The (1 0 0) face of Cs2CuAuCl6 (space group I4/mmm, tetragonal) (14.2 Å film) was studied in optB88-vdW, where its electron affinity equals 5.14 eV. Within vdW-DF-C09, an isolated sheet of SnGeSe2 (space group P21/m, monoclinic) (1 layer) is found to have an electron affinity of 3.47 eV. Within r²SCAN+D3(BJ), HfTiSnS6 (space group Cm) is found to have a formation energy of -1.31 eV per atom. AlIn2Si3C3N3 (space group P31m, trigonal) was studied in DFT-PBEsol, where its static dielectric constant equals 10.9. The neutral Mg vacancy (site 3 of 3) in Mg5Pt6Ni (space group Immm, orthorhombic) (36-atom cell, from the pure elements) was studied in DFT-r2SCAN, where its formation energy equals 2.71 eV. The (1 1 0) face of CsCl-type TmCd (5.2 Å film) was studied in DFT-PBEsol, where its surface energy equals 0.88 J/m². Within DFT-r2SCAN, the neutral N vacancy (site 2 of 3) in Hf5MoN6 (space group P-6m2, hexagonal) (48-atom cell, from the pure elements) (remark: doubtful) is found to have a formation energy of 3.71 eV. Within r²SCAN-L, a N atom occupying an O lattice site in Ra2LuMoO6 (space group I4/mmm, tetragonal) (1 in 18) is found to have a density of states within about 0.4 eV of the Fermi level of 0.355 states/eV per atom. Ti2TaZn6 (space group P6/mmm, hexagonal) was studied in DFT-r2SCAN, where its volume equals 14.9 Å³ per atom. Within DFT-r2SCAN, Mn2ZnGa (space group Fm-3m) is found to have a net magnetic moment of 1.80 μB per atom. Within SevenNet-0 (machine-learned potential), MnIr3 (space group Pm-3m, cubic) is found to have a volume of 13.9 Å³ per atom. An Al atom occupying a Si lattice site in W2Si (space group Fddd, orthorhombic) (1 in 12) was studied in DFT-HSE06, where its density of states within about 0.4 eV of the Fermi level equals 0.369 states/eV per atom. Hf3Zr6N (space group Cmc21) was studied in r²SCAN+SOC, where its volume equals 21.2 Å³ per atom. Within PET-OMat-S (machine-learned potential), Sc4Ir3Ag (space group R-3m) is found to have an elastic constant C44 of 41.70 GPa, a Poisson's ratio (Hill average) of 0.350, a longitudinal speed of sound in a polycrystal of 4.372 km/s, a transverse speed of sound in a polycrystal of 2.101 km/s and an elastic Debye temperature of 270.5 K. Within DFT-PBEsol, neutral Pt on the Co site in Co2PtTe4 (space group Fd-3m, cubic) (28-atom cell, from the pure elements) is found to have a formation energy of -0.30 eV. Within vdW-DF-C09, the (0 1 0) face of W4Mo4Cr (space group Fmmm, orthorhombic) (9.3 Å film) (remark: doubtful) is found to have a density of states within about 0.2 eV of the Fermi level of 0.701 states/eV per atom. Within HISS, the (100) surface of Fr2WOCl5 (space group I4mm) (14.3 Å film) is found to have a work function of 4.91 eV. Experiment gives LaAu2Ge2 (I4/mmm) a = 4.422, c = 10.45 Å (ThCr2Si2-type tetragonal, 300 K, powder XRD). Within DFT-r2SCAN, LaAu2Ge2 (space group I4/mmm, tetragonal) is found to have a lattice constant a of 4.467 Å and a lattice constant c of 10.49 Å. Within DFT-r2SCAN, Ag substituting for Pd in K2PdF6 (space group P-3m1) (1 in 6) is found to have a lattice constant a of 5.721 Å, a lattice constant c of 4.616 Å, a mean distance from the doped site to its 6 nearest neighbours of 1.978 Å and a change in volume per atom of 0.431 %. The (10-10) face of Co3Ni3Cu (space group P63/m, hexagonal) (11.3 Å film) was studied in mBEEF, where its density of states within about 0.2 eV of the Fermi level equals 0.776 states/eV per atom, its spin polarisation near the Fermi level equals -65.58 % and its largest spin moment on one atom equals 2.050 μB. The neutral Pt vacancy (site 2 of 4) in Pt2S3Se (space group P3m1, trigonal) (36-atom cell, from the pure elements) was studied in r²SCAN+D3(BJ), where its formation energy equals 4.12 eV. Measurements on Ba2As (I4/mmm) find a volume of 38.07 Å³/atom (diffraction). Ba2As (space group Fm-3m, cubic) was studied in DFT-r2SCAN, where its volume equals 40.3 Å³ per atom. Within r²SCAN+D4, BaSrTl4O4 (space group P2/m, monoclinic) is found to have a hole mass (harmonic mean over directions) of 0.617 m_e. Within r²SCAN+rVV10, the (1 0 0) face of MgMnGe (space group P4/nmm, tetragonal) (7.7 Å film) (remark: doubtful) is found to have a work function of 4.17 eV. Within DFT-HSE06, the (1 0 0) face of PtZn3 (space group I4/mmm, tetragonal) (9.5 Å film) (remark: doubtful: it includes the strain energy of another functional's geometry) is found to have a surface energy of 1.23 J/m². Within DFT-r2SCAN, Ir3PtAl4 (space group Pmmm, orthorhombic) is found to have a volume of 13.7 Å³ per atom. Within DFT-r2SCAN, the (100) surface of HfPt3Pd4 (space group Immm) (9.8 Å film) is found to have a work function of 4.92 eV. Within DFT-r2SCAN, TaNb5Ga2N2 (space group Amm2, orthorhombic) is found to have a mean distance from Nb to its 2 nearest neighbours of 2.201 Å. The neutral O vacancy (site 3 of 3) in GeSi4O10 (space group F222, orthorhombic) (30-atom cell, from the pure elements) was studied in optB86b-vdW (remark: doubtful: it includes the strain energy of another functional's geometry), where its formation energy equals 5.32 eV. Within r²SCAN+SOC, Cd substituting for Pd in SrPd2GeP (space group I4mm) (1 in 10) is found to have a density of states within about 0.4 eV of the Fermi level of 0.394 states/eV per atom. The (110) surface of Nb8Sn (space group I4/mmm) (13.9 Å film) was studied in r²SCAN+SOC, where its surface energy equals 2.61 J/m². The (0 0 1) face of KICl2 (space group C2/c, monoclinic) (4.3 Å film) was studied in DFT-r2SCAN, where its surface energy equals 0.08 J/m².